Simulation summary

crystal	symmetry	case	lab value	theory	result
TaW	-	(010) thin film, about 9 Å thick ({110} on the underlying cubic axes)	-	DFT (PBE)	lattice constant a 3.238 Å; lattice constant b 4.539 Å; mean distance to the nearest neighbour 2.743 Å; height between the outermost atoms 6.973 Å
Ti4Pt4Ge3Si	Amm2	Zr substituting for Ti (site 2 of 3), 1 in 8	-	DFT (PBEsol)	lattice constant a 4.192 Å; lattice constant b 8.387 Å; lattice constant c 11.86 Å; mean distance from the doped site to its 4 nearest neighbours 2.612 Å; change in volume per atom 1.451 %
8H-ZnS	-	-	a = 3.82, c = 24.96 Å (8H)	DFT (PBEsol)	lattice constant a 3.786 Å; lattice constant c 24.76 Å
ordered Ga2.5Al0.5N2As	P3m1	-	-	DFT (r2SCAN)	lattice constant a 3.433 Å; lattice constant c 17.25 Å
trigonal PtBi2	P31m	-	a = 6.571, c = 6.171 Å (trigonal layered, noncentrosymmetric P31m, single crystal, single-crystal X-ray diffraction)	DFT (PBEsol)	lattice constant a 6.577 Å; lattice constant c 6.124 Å
ordered Mg0.5Zn0.5F2	Cmmm	-	-	DFT (LDA)	lattice constant a 6.485 Å; lattice constant b 6.516 Å; lattice constant c 3.055 Å
InN	F-43m	-	a = 4.98 Å (3C, 298 K), density 6.97 g/cm³ (cubic, X-ray)	DFT (PBE)	lattice constant a 5.052 Å; density 6.637 g/cm³; mean distance to the nearest neighbour 2.187 Å; shortest distance between two atoms 2.187 Å
ordered Hf0.25Zr0.75O2	I-42m	-	-	DFT (PBEsol)	lattice constant a 5.060 Å; lattice constant c 10.33 Å
tetragonal LaC2	I4/mmm	-	a = 3.94, c = 6.572 Å (body-centred tetragonal)	DFT (PBEsol)	lattice constant a 3.889 Å; lattice constant c 6.530 Å
antifluorite K2PtCl6	-	-	a = 9.76 Å (K2PtCl6 type), density 3.499 g/cm³	DFT (PBEsol)	lattice constant a 9.712 Å; density 3.524 g/cm³; mean distance to the nearest neighbour 2.564 Å; shortest distance between two atoms 2.316 Å
PbCdSSe	P3m1	Ag replacing Cd, 1 in 9	-	rev-vdW-DF2	lattice constant a 4.059 Å; lattice constant c 6.967 Å; mean distance from the doped site to its 6 nearest neighbours 2.830 Å; change in volume per atom -0.811 %
BaAlSi	P-6m2	Ga replacing Si, 25% Ga	-	DFT (r2SCAN)	lattice constant a 4.349 Å; lattice constant c 5.196 Å; mean distance from the doped site to its 3 nearest neighbours 2.508 Å; change in volume per atom 1.900 %
Ga2AlAsSb2	Imm2	-	-	DFT (r2SCAN)	lattice constant a 4.239 Å; lattice constant b 4.247 Å; lattice constant c 17.91 Å; density 4.994 g/cm³; mean distance to the nearest neighbour 2.572 Å; shortest distance between two atoms 2.507 Å
rock-salt VC	Fm-3m	Ti replacing vanadium, 12.5% Ti	-	DFT (LDA)	lattice constant a 4.108 Å; mean distance from the doped site to its 6 nearest neighbours 2.079 Å; change in volume per atom 1.496 %
CaMgCl4	C2/m	-	-	PBE+D3(BJ)	lattice constant a 13.36 Å; lattice constant b 3.836 Å; lattice constant c 6.706 Å
In3PAsSb	P3m1	Pb replacing In (next to 1 As and 3 Sb), 1 in 12	-	DFT (PBEsol)	lattice constant a 4.385 Å; lattice constant c 10.74 Å; mean distance from the doped site to its 4 nearest neighbours 2.836 Å; change in volume per atom 1.629 %
ordered Ge1.5Si1.5N4	P-6	Al replacing Ge, 8.33% Al	-	DFT (PBEsol)	lattice constant a 7.851 Å; lattice constant c 2.991 Å; mean distance from the doped site to its 4 nearest neighbours 1.844 Å; change in volume per atom 0.167 %
HfTi2N3	I4/mmm	B replacing N (next to 4 Hf and 2 Ti), 1 in 15	-	DFT (r2SCAN)	lattice constant a 3.097 Å; lattice constant c 13.09 Å; mean distance from the doped site to its 6 nearest neighbours 2.210 Å; change in volume per atom 1.275 %
SnGeSi	P3m1	B replacing Si (site 2 of 4), 1 in 12	-	DFT (PBEsol)	lattice constant a 4.092 Å; lattice constant c 20.52 Å; mean distance from the doped site to its 4 nearest neighbours 2.210 Å; change in volume per atom -2.756 %
Ti2CoCu	P2_1/m	-	-	DFT (LDA)	lattice constant a 6.106 Å; lattice constant b 3.012 Å; lattice constant c 6.416 Å; density 6.975 g/cm³; mean distance to the nearest neighbour 2.396 Å; β of the conventional cell 118.3 °
YAuZn4	P6/mmm	-	-	DFT (PBE)	lattice constant a 4.420 Å; lattice constant c 6.314 Å; density 8.509 g/cm³; mean distance to the nearest neighbour 2.702 Å; shortest distance between two atoms 2.552 Å
MnFeNi2	P4/mmm	Cu replacing Ni, 25% Cu	-	DFT (PBE)	lattice constant a 2.596 Å; lattice constant c 7.094 Å; mean distance from the doped site to its 12 nearest neighbours 2.584 Å; change in volume per atom 0.920 %
Nb2CO	P-6m2	-	-	DFT (PBE)	lattice constant a 2.987 Å; lattice constant c 5.887 Å; density 7.805 g/cm³; mean distance to the nearest neighbour 2.251 Å; shortest distance between two atoms 2.234 Å
ordered Hf0.6Zr0.4N	C2/m	Sn replacing Zr, 1 in 6	-	DFT (r2SCAN)	lattice constant a 5.581 Å; lattice constant b 3.224 Å; lattice constant c 13.44 Å; mean distance from the doped site to its 6 nearest neighbours 2.377 Å; change in volume per atom 1.732 %
MgZnSi2O6	R3	In substituting for Si (site 1 of 2), 1 in 8	-	DFT (PBEsol)	lattice constant a 4.837 Å; lattice constant c 13.73 Å; mean distance from the doped site to its 6 nearest neighbours 2.091 Å; change in volume per atom 3.947 %
silver subfluoride (Ag2F)	P-3m1	H substituting for F, 11.1% H	-	DFT (r2SCAN)	lattice constant a 3.000 Å; lattice constant c 5.660 Å; mean distance from the doped site to its 6 nearest neighbours 2.313 Å; change in volume per atom -0.746 %
In3PAs2	P3m1	-	-	DFT (PBE)	lattice constant a 4.321 Å; lattice constant c 10.59 Å
fluorite-type CoSi2	Fm-3m	-	a = 5.36 Å (fluorite, 298 K), density 4.9 g/cm³ (300 K)	DFT (PBE)	lattice constant a 5.372 Å; density 4.932 g/cm³; mean distance to the nearest neighbour 2.326 Å; shortest distance between two atoms 2.326 Å
KBiS2	R-3m	-	a = 4.12, c = 22.09 Å (single crystal, single-crystal X-ray diffraction)	DFT (r2SCAN)	lattice constant a 4.128 Å; lattice constant c 22.19 Å; density 4.750 g/cm³; mean distance to the nearest neighbour 2.939 Å; shortest distance between two atoms 2.854 Å
HfC	P6_3mc	B replacing C (site 2 of 2), 1 in 16	-	DFT (PBE)	lattice constant a 3.821 Å; lattice constant c 9.596 Å; mean distance from the doped site to its 4 nearest neighbours 2.284 Å; change in volume per atom -3.869 %
zinc-blende SiC	-	B replacing C, 1 in 16	-	DFT (PBE)	lattice constant a 4.408 Å; mean distance from the doped site to its 4 nearest neighbours 1.952 Å; change in volume per atom 1.393 %
ordered Sc0.25Ga0.25Al0.5N	P3m1	-	-	DFT (PBEsol)	lattice constant a 3.219 Å; lattice constant c 10.34 Å